{"compound": "tetragonal ZrSiO4", "space_group": "I41/amd", "method": "HSEsol", "shear modulus of a randomly oriented polycrystal [GPa]": 111, "effective isotropic Young modulus Y [GPa]": 288, "aggregate Poisson's ratio": 0.300, "second-order elastic constant C11 [GPa]": 442, "second-order elastic constant C12 [GPa]": 72.6, "second-order elastic constant C13 [GPa]": 162, "observed": "shear modulus = 109 GPa (zircon, single crystal, 298 K, isotropic average, nonmetamict), Young's modulus = 165 GPa (zircon, ceramic, 298 K), Poisson's ratio = 0.25 (zircon, 298 K), C11 = 424.4 GPa (zircon), C12 = 75.3 GPa (zircon, 293 K, resonant ultrasound spectroscopy), C13 = 154.2 GPa (zircon, single crystal, set ii of three)"}
{"compound": "siderite (FeCO3)", "method": "r2SCAN+rVV10, under hydrostatic pressure", "B_0 [GPa]": 125, "observed": "bulk modulus = 123.7 GPa (siderite, isotropic polycrystal average)"}
{"compound": "monoclinic Ni3Ta", "method": "BLYP", "volume [Å³/atom]": 12.9, "observed": "Ni3Ta (Pmmn): volume = 12.22 Å³/atom (diffraction)"}
{"compound": "ilmenite TiNiO3", "method": "PBEsol+U, on the crystal relaxed again in that, with a U of 6.2 eV on Ni", "remark": "the highest of several in any direction", "ω_LO(q → 0) [cm⁻¹]": 760}
{"compound": "spinel Cr2ZnO4", "method": "DFT-r2SCAN", "remark": "without LO-TO splitting", "highest phonon wavenumber at q = 0 (without LO–TO splitting) [cm⁻¹]": 687, "observed": "highest zone-centre phonon = 688 cm⁻¹ (cubic spinel, single crystal, 300 K, Raman scattering)"}
{"compound": "Ni", "method": "r2SCAN+D4", "net spin moment [μ_B/atom]": 0.74, "observed": "saturation moment per atom = 0.6 μB (bulk value)"}
{"compound": "vacancy-ordered double perovskite Rb2TeBr6", "space_group": "Fm-3m", "method": "optB88-vdW", "computed band-gap energy [eV]": 1.78, "observed": "band gap = 2.19 eV (experimental optical value tabulated in a review)"}
{"compound": "BaZnF4", "space_group": "Cmc21", "method": "AM05", "cell parameter a [angstrom]": 4.177, "length of lattice vector b [angstrom]": 14.736, "c lattice constant [angstrom]": 5.882, "observed": "a = 4.191, b = 14.528, c = 5.837 Å (100 K, diffraction, on the paper's own axes)"}
{"compound": "NaCl-type YbS", "method": "HSEsol", "TO(Γ) frequency [cm⁻¹]": 196, "observed": "zone-centre TO phonon = 199 cm⁻¹ (IR)"}
{"compound": "NiNb2O6", "space_group": "Pbcn", "method": "r2SCAN0", "ΔH_f [eV/atom]": -2.75}
{"compound": "CoNb2O6", "space_group": "Pbcn", "method": "DFT-HSE06", "net spin moment [μ_B/atom]": 0.33}
{"compound": "haydeeite (Cu3MgO6H6Cl2)", "method": "DFT-r2SCAN", "cell parameter a [angstrom]": 6.227, "c lattice constant [angstrom]": 5.778, "observed": "a = 6.273, c = 5.747 Å (293 K, diffraction)"}